Crystal, Space group, experiment, Functional, ΔH_f [eV per atom]
Au2 Tm1, "I4/mmm, tetragonal", -, MS2, -0.9
pyrite-type OsTe₂, -, -, revPBE+D3, -0.1
NbSe3, P21/m, -, BEEF-vdW, -0.6
Fe1 O4 S1, "Pnma, orthorhombic", Fe1 O4 S1 (phase not stated): formation enthalpy = -928.4 kJ/mol (298 K), HSEsol, -1.6
La1 Ni1, "Cmcm, orthorhombic", formation enthalpy = -49.6 kJ/mol (CrB type), HSEsol, -0.3
L12 Ni₃Al, -, formation enthalpy = -36.6 kcal/mol (L1_2), BLYP, -0.4
K1 O6 Te2 Y1, "Pnma, orthorhombic", -, optB86b-vdW, -2.0
Zr2Ga, I4/mcm, "formation enthalpy = -160.2 kJ/mol, or -0.5535 eV/atom (powder, high-temperature direct synthesis calorimetry)", revPBE, -0.5
L21 Ni₂NbSn, -, -, rev-vdW-DF2, -0.2
ordoñezite (ZnSb₂O₆), -, -, LAK, -1.6
Sn4As3, R-3m, -, RPBE, 0.0
Br1 Cu1 Se3, "Pmna, orthorhombic", -, DFT-HSE06, -0.2
orthorhombic WTe₂, -, "formation enthalpy = -38 kJ/mol (single crystal, 298.15 K, fluorine combustion calorimetry)", vdW-DF-cx, -0.1
B3 Na1 O5, "P2₁/c, monoclinic", "formation enthalpy = -2299.1 kJ/mol, or -2.6476 eV/atom (monoclinic, 298 K)", revPBE, -2.3
L12 PdCu₃, -, -, vdW-DF2, -0.1
tetragonal ZrO₂, -, ZrO2 (phase not stated): formation enthalpy = -1097 kJ/mol (298 K), revPBE, -3.2
B2 MgAg, "Pm3̄m, cubic", formation enthalpy = -37.6 kJ/mol (B2), DFT-HSE06, -0.2
rock-salt BaO, Fm-3m, "formation enthalpy = -548.1 kJ/mol (cubic, 298 K)", DFT-r2SCAN, -2.7
wadeite-type K₂Si₄O₉, -, "K2Si4O9 (phase not stated): formation enthalpy = -1035 kcal/mol (298 K, crystalline, from the elements)", DFT-PBEsol, -2.7
cubic BP, -, "formation enthalpy = -27.6 kcal/mol (cubic, 298 K)", revTPSS, -0.4
P1 S4 Tl3, "Pnma, orthorhombic", -, HSEsol, -0.5
Ag2 Ba1 S4 Sn1, "I222, orthorhombic", -, PBE0, -0.9
Ag2 Gd1, "I4/mmm, tetragonal", -, BLYP, -0.4
anosovite-type Ta₃N₅, -, "formation enthalpy = -849.8 kJ/mol (powder, high-temperature oxide melt drop solution calorimetry)", r²SCAN+rVV10, -1.3